DFT results

Q: What does r2SCAN+SOC give for Be7CdS5Se3 in P3m1, #156?
A: The volume per atom is 16.7 Å3/atom.

Task: estimate the GFN1-xTB (tight binding) result for Al4AsP3 in Amm2.
Answer: GH 35.75 GPa, polycrystalline Young's modulus (Hill) 91.62 GPa, Poisson's ratio νH in the Hill approximation 0.281, empirical Vickers hardness estimate 5.399 GPa, isotropic aggregate VP 6.631 km/s and polycrystalline transverse sound velocity 3.658 km/s

Task: estimate the rVV10 result for TaMoSe4 in P-6m2, #187 (remark: without LO-TO splitting).
Answer: highest-frequency Γ mode without LO–TO splitting 318 cm-1

Task: estimate the r2SCAN result for Al3BN3P in P3m1 (remark: without LO-TO splitting).
Answer: highest-frequency Γ mode without LO–TO splitting 905 cm-1

Q: What does r2SCAN+rVV10+SOC give for Pb2CdAs2 in R-3m, #166 (at the lattice parameters of CdSn2As2)?
A: The DOS within ~0.2 eV of EF is 0.249 states/eV per atom.

Q: What does MACE-MPA-0+D3(BJ) (machine-learned potential) give for 2-MnP4 in P-1 (+1% biaxial strain in the (010) plane)?
A: The lowest optical-branch frequency at the BZ center (negative for an imaginary mode) is 97.71 cm-1.

Task: estimate the MACE-MPA-0 (machine-learned potential) result for ZrRhNiIn in F-43m.
Answer: formation energy -0.54 eV atom⁻¹

Task: estimate the WC result for GaInZnSe4 in I-4, #82.
Answer: calculated bandgap energy 0.91 eV

Q: What does LAK give for V3HfS6 in R-3, #148?
A: The calculated bandgap energy is 0.82 eV.

Q: What does HSE06 give for SiGe in R-3m, #166 (+1% biaxial strain parallel to (11-20))?
A: The calculated lowest direct band-gap energy E_dir is 1.324 eV.

Q: What does r2SCAN+SOC give for Ga2Zn4ZrSc in P-6m2, #187?
A: The volume per atom is 16.7 Å3/atom.

Q: What does mBEEF give for V3GaO8 in Cm (-1.2% uniaxial strain along [010])?
A: The calculated bandgap energy is 0.00 eV.

Task: estimate the rMS-RPBEl result for AgLa3O6 in P2/m, #10.
Answer: formation energy -2.54 eV atom⁻¹

Q: What does HSE12 give for In2Ir2B in Immm, #71 (under 4.5 GPa)?
A: The DOS within ~0.2 eV of EF is 0.255 states/eV per atom.

Q: What does PBEsol give for AgTaO3 in C2/m (+0.8% biaxial strain in the (010) plane)?
A: The total (electronic + ionic) dielectric constant is 14.1.
As measured, unstrained AgTaO3 (R3c) has a static permittivity of 150 (powder, dielectric measurement at 1 MHz).

Q: What does r2SCAN+D4 give for AlZnCu6 in P-6m2, #187?
A: The volume per atom is 11.8 Å3/atom.